Computed values

Within TPSS, Si$_3$C$_2$Ge (Cmc2$_1$) (remark: doubtful: it includes the strain energy of another functional's geometry) is found to have a ΔH$_f$ of 0.05 eV per atom.
Within PBEsol, alpha-aluminum fluoride (R$\bar{3}$c) ((0001) biaxial strain, ε = +1%) is found to have a lowest zone-center optical phonon frequency (negative if imaginary) of 69.16 cm⁻¹, a direction-averaged optical dielectric constant of 1.958, an isotropically averaged refractive index n(λ → ∞) of 1.399 and a Δn (n$_e$ − n$_o$) of 0.000. Experiment gives unstrained AlF3 (R-3c) a refractive index of 1.38 (average index).
Within revTPSS, zinc-blende InAs (F-43m) is found to have a VRH shear modulus G of 24.88 GPa, a VRH Young's modulus of 64.63 GPa, an elastic tensor component C$_{11}$ of 74.89 GPa, an elastic tensor component C$_{12}$ of 42.91 GPa, an elastic tensor component C$_{44}$ of 33.46 GPa and a ν$_{VRH}$ of 0.299. As measured, it has a shear modulus of 29.5 GPa (isotropic average of measured elastic constants), a Young's modulus of 74 GPa, a C11 of 83.3 GPa, a C12 of 45.3 GPa (cubic, 298 K), a C44 of 39.6 GPa (single crystal, 300 K) and a Poisson's ratio of 0.3.
Tl$_2$PbZnBr$_6$ (P4/mmm) (pressurized to 1.5 GPa) was studied in PBE, where its a equals 5.650 Å, its length of lattice vector c equals 10.74 Å, its crystal density equals 5.623 g/cc, its mean nearest-neighbour distance equals 2.849 Å and its ⟨d⟩ from the Tl site to its 12 NNs equals 3.942 Å.
V$_2$CN (P4/mmm) was studied in LDA (remark: without LO-TO splitting), where its highest phonon wavenumber at q = 0 (without LO–TO splitting) equals 636 cm⁻¹.
Pb$_3$ZrSn$_2$O$_9$ (P$\bar{3}$m1) was studied in PBE, where its ΔH$_f$ equals -1.71 eV per atom.
Within PET-MAD-S 1.6 (machine-learned potential), Ti$_3$AlB$_2$ (P6$_3$/mmc) is found to have a VRH shear modulus G of 69.51 GPa, a VRH Young's modulus of 173.9 GPa, an elastic tensor component C$_{11}$ of 197.0 GPa, an elastic tensor component C$_{12}$ of 77.07 GPa, an elastic tensor component C$_{13}$ of 80.26 GPa and an elastic tensor component C$_{33}$ of 180.1 GPa.
CdHgSeTe (P3m1) ([0001] axis strained uniaxially by -1%) was studied in PET-OMAD-S (machine-learned potential), where its lowest zone-center optical phonon frequency (negative if imaginary) equals 18.55 cm⁻¹.
molybdenum sulfide selenide (C2/m) was studied in LDA, where its mean atomic volume equals 18.4 A^3/atom.
Mo2CoNi (Pmmm) was studied in PET-OMat-S (machine-learned potential), where its ΔH$_f$ equals 0.01 eV per atom.
hawleyite (cadmium sulfide) (pressurized to 8 GPa) was studied in PBEsol, where its mean atomic volume equals 22.4 A^3/atom. Measurements on CdS (F-43m) at ambient pressure find a volume of 24.81 Å³/atom (diffraction).
Within MACE-MPA-0 (machine-learned potential), Al$_4$PAs$_2$Sb (R3m) ([0001] axis strained uniaxially by +1%) is found to have a lowest zone-center optical phonon frequency (negative if imaginary) of 53.64 cm⁻¹.